First-principles data

Task: estimate the r²SCAN result for AgAl3Bi2Se2 (P-4m2).
Answer: cell volume per atom 28.3 A^3/atom

Task: estimate the GGA-PBEsol result for KScSeTe (R3m, rhombohedral).
Answer: cell volume per atom 28.1 A^3/atom

Q: What does SevenNet-l3i5 (machine-learned potential) give for La$_4$N$_2$O$_3$ (C2/m, monoclinic) ((001) plane strained biaxially by +2.4%)?
A: The cell volume per atom is 19.7 A^3/atom.

Q: What does vdW-DF-cx give for Nb$_3$WAl$_2$C$_2$ (P3m1, trigonal)?
A: The cell volume per atom is 14.2 A^3/atom.

Task: estimate the r²SCAN result for Fe3B (Pnma) (remark: doubtful).
Answer: cell volume per atom 9.9 A^3/atom

Q: What does PET-OMAD-S (machine-learned potential) give for CdC2N2S2 (C2/c)?
A: The cell volume per atom is 18.8 A^3/atom.

Q: What does GGA-PBEsol give for CdTa$_2$O$_6$ (C2/m, monoclinic)?
A: The cell volume per atom is 13.3 A^3/atom.

Q: What does PET-MAD-S 1.6 (machine-learned potential) give for CuAg3Hg2Si2S8 (P1) (at 0.5 GPa)?
A: The cell volume per atom is 21.4 A^3/atom.

Q: What does MS1 give for Mg$_6$NiGa$_2$ (P$\bar{6}$2m, hexagonal)?
A: The cell volume per atom is 18.8 A^3/atom.

Task: estimate the GGA-PBEsol result for LiMgCu12Al2 (Imm2) (+1.6% biaxial strain in the (010) plane).
Answer: cell volume per atom 12.4 A^3/atom

Task: estimate the GGA-PBEsol result for Ca$_2$PtNi$_3$P$_4$ (P$\bar{4}$m2, tetragonal).
Answer: cell volume per atom 14.6 A^3/atom

Task: estimate the HSE result for wurtzite-derived Mg$_2$PN$_3$.
Answer: cell volume per atom 10.7 A^3/atom
Experiment gives it a volume of 10.87 Å³/atom (diffraction).